Computed values

According to rev-vdW-DF2, orthorhombic AcSbTe in No. 64 has a formation energy of -1.3 eV/atom. At the DFT (r2SCAN) level, orthorhombic molybdenum manganese phosphide MoMnP in No. 62 shows a formation energy of -0.5 eV/atom. According to GW (G0W0 from r²SCAN), herzenbergite (SnS) has a calculated band gap of 1.3 eV. In the lab, SnS (Pnma) shows a band gap of 1.16 eV (orthorhombic (GeS-type, Pnma), single crystal, 20 K, x-polarised optical absorption). According to r²SCAN+rVV10 with independent particles and G0W0's gap, at long wavelengths, monoclinic Si$_2$P$_4$O$_3$F$_2$ in No. 4 (gap: G0W0, wavelength: 589, thickness: 500) has a long-wave refractive index by independent particles of 2.19 and a long-wave birefringence by independent particles of 0.516.